Calculated properties

Compound; Space group; Case; expt.; Functional; Remark; Result
HfZr2Ga; Fm-3m; -; -; PBE; -; "cell parameter a 6.901 Å; density 8.704 g/cm3; ⟨dNN⟩ 2.988 Å"
Sc2InN3; P-3m1; -2% uniaxial strain along [0001]; -; HSE06; -; calculated smallest direct gap 3.468 eV
PtNiSi; F-43m; -; -; PET-OMat-S (machine-learned potential); without LO-TO splitting; highest Γ-point phonon frequency 263 cm⁻¹
Sr2HfRuO6; I4/m; -1.2% uniaxial strain along [110]; -; revPBE; -; calculated band gap 0.00 eV
AlScGa6N8; C2/m; -; -; PBEsol; -; volume 9.5 Å^3/atom
SnV3O7; P21/m; -; -; PBE+U; -; "cell parameter a 6.525 Å; unit-cell edge length b 3.827 Å; lattice constant c 10.90 Å; β (conventional cell) 98.30 °"
Hf2Zr2Se4Te3S; -; free-standing 2D crystal, +2% uniaxial strain along a shortest lattice vector; -; PBEsol; -; in-plane transverse strain -0.476 %
MnP-type IrSi; Pnma; -; -; PBE; -; near-Fermi-level density of states (DOS, window half-width ≈ 0.4 eV) 0.382 states/eV per atom
Sn3Ge4Se4Te3; R3m; +2.4% biaxial strain in the (0001) plane, other dimensions held; -; PBEsol; -; "⟨dNN⟩ 2.870 Å; shortest Ge–neighbor distance in the first coordination shell 2.763 Å; longest Ge–neighbour distance in the first coordination sphere 3.120 Å"
Ga2Al3As5; I-4m2; +0.8% biaxial strain in the (001) plane; -; PBE; -; "cell parameter a 4.096 Å; lattice constant c 28.42 Å; density 4.145 g/cm3; ⟨dNN⟩ 2.490 Å; shortest Ga–neighbor distance in the first coordination shell 2.499 Å; longest Ga–neighbour distance in the first coordination sphere 2.499 Å"
hcp scandium; P63/mmc; -; highest zone-centre phonon 230.5 cm⁻¹ (inelastic neutron scattering); PBEsol; without LO-TO splitting; highest Γ-point phonon frequency 236 cm⁻¹
sodium chromium oxide; C2/m; +1.5% biaxial strain in the (001) plane; -; PBE+U; -; magnetic moment 0.00 μB/atom